Task: estimate the r²SCAN result for Ti4MoBC4 (I4/m).
Answer: calculated bandgap energy 0.00 eV

Task: estimate the an optimally tuned hybrid with spin-orbit coupling result for AgTaP2O6(P2O7) (P212121).
Answer: calculated bandgap energy 5.86 eV

Task: estimate the HSE result for Ga8Ta7VF48 (P1).
Answer: calculated bandgap energy 1.59 eV

Task: estimate the GW (G0W0@r2SCAN) result for full-Heusler Sr2AuBi (start: r²SCAN).
Answer: calculated bandgap energy 0.84 eV

Q: What does DD-RSH-CAM with spin-orbit coupling give for Nb2Se9 (P-1)?
A: The calculated bandgap energy is 1.64 eV.

Q: What does G0W0 with spin-orbit coupling give for Al2SiTe (I-42d)?
A: The calculated bandgap energy is 1.66 eV.

Task: estimate the r²SCAN result for Ba3Sc2O7 (I4/mmm).
Answer: calculated bandgap energy 0.00 eV

Task: estimate the HSE result for Ag16In15RuTe24Se8 (P1).
Answer: calculated bandgap energy 0.78 eV

Q: What does DD-r2SCANH with spin-orbit coupling give for K2ZnSe2 (Ibam)?
A: The calculated bandgap energy is 4.16 eV.
When K2ZnSe2 (Ibam) is measured, the band gap is 3.4 eV (powder, diffuse reflectance).

Q: What does HSE give for chalcopyrite MgSiP2 (I-42d)?
A: The calculated bandgap energy is 2.00 eV.
Measurements on MgSiP2 (I-42d) find a band gap of 2.34 eV (chalcopyrite, UV-vis-NIR transmittance).

Q: What does DD-r2SCANH with spin-orbit coupling give for BaAgP (P63/mmc)?
A: The calculated bandgap energy is 0.81 eV.

Task: estimate the HSE result for LaGeS3 (P21/c).
Answer: calculated bandgap energy 2.90 eV

Task: estimate the HSE06 with spin-orbit coupling result for Bi3GeS6 (R-3).
Answer: calculated bandgap energy 0.49 eV

Task: estimate the r2SCAN+rVV10 result for LaRuGa3 (I4mm).
Answer: calculated bandgap energy 0.00 eV

Task: estimate the HSE result for Mg3BiSb (P3m1) (remark: without spin-orbit coupling).
Answer: calculated bandgap energy 0.43 eV

Task: estimate the DD-r2SCANH result for CaSc2O4 (Pnma).
Answer: calculated bandgap energy 6.24 eV

Q: What does HSE give for quartz-type GeO2?
A: The calculated bandgap energy is 5.48 eV.
Experimentally, it has a band gap of 6.6 eV (hexagonal, quartz type).

Q: What does HSE give for BaGaAlS4 (Fddd)?
A: The calculated bandgap energy is 4.17 eV.

Q: What does HSE06+D3 give for ordered InSb0.75As0.25 (P-43m)?
A: The calculated bandgap energy is 0.43 eV.

Task: estimate the HSE result for SrGeO3 (P-1).
Answer: calculated bandgap energy 5.18 eV
As measured, SrGeO3 (cubic perovskite, Pm-3m) has a band gap of 2.7 eV.

Q: What does DD-RSH-CAM with spin-orbit coupling give for ordered GaSb0.25As0.75 (P-43m)?
A: The calculated bandgap energy is 0.73 eV.
As measured, GaSb0.25As0.75 (alloy, F-43m) has a band gap of 1.08 eV (film, 300 K, photoemission).

Q: What does HSE give for Al15RhTi8O40 (Cm)?
A: The calculated bandgap energy is 3.62 eV.

Q: What does HSE give for CaGa2S4 (P21/c)?
A: The calculated bandgap energy is 3.54 eV.
When CaGa2S4 (orthorhombic, Fddd) is measured, the band gap is 4.2 eV.

Q: What does r²SCAN give for Zr3Fe8Al (R3m)?
A: The calculated bandgap energy is 0.00 eV.